| Crystal | Space group | System | experimental value | Theory | Remark | Calculated energy gap [eV] |
|---|---|---|---|---|---|---|
| tetragonal Cl5Rb2STa | I4mm | - | - | RS-DDH | - | 4.83 |
| tetragonal CoCrPt2 | P4/mmm | - | - | HISS | doubtful: the cell isn't fully relaxed | 0.00 |
| orthorhombic Co2NbZr2 | Immm | - | - | PBEsol+DMFT | - | 0.00 |
| Na4BaAs2 | R-3m | - | - | DD-RSH-CAM | - | 1.11 |
| CsMgSb | P4/nmm | - | - | hybrid DFT (HSE06) | - | 1.34 |
| monoclinic Mg5S3Se2 | Cm | -2.4% biaxial strain in the (001) plane | - | DFT-PBEsol | - | 2.68 |
| orthorhombic molybdenum monophosphide | Cmcm | - | MoP (P-6m2): band gap = 0 eV (a metal, no gap) | HISS | - | 0.00 |
| rhombohedral MgSe2Zn | R3m | at 3 GPa | - | revTPSS | - | 2.04 |
| MgBi4O8 | P-1 | - | - | evGW0@r2SCAN | - | 2.30 |
| Ga2B4As3Sb3 | P3m1 | -1% biaxial strain in the (0001) plane | - | r2SCAN+D3(BJ) | - | 0.51 |
| orthorhombic Ag4Al | Immm | - | - | SCAN | - | 0.00 |
| cubic AgInLiZn | F-43m | - | - | hybrid DFT (HSE06) | - | 0.00 |
| monoclinic MoS6SnW | Cm | - | - | HSE06+D3(BJ) | - | 0.93 |
| Cs4Ca4SbPAs2 | I4mm | - | - | DFT-PBEsol | - | 1.62 |
| monoclinic Cu2MnSSe3Sn | Cm | - | - | AM05 | - | 0.00 |
| KAlSiO4 | I-4 | +1.2% biaxial strain in the (110) plane | - | HISS | - | 7.28 |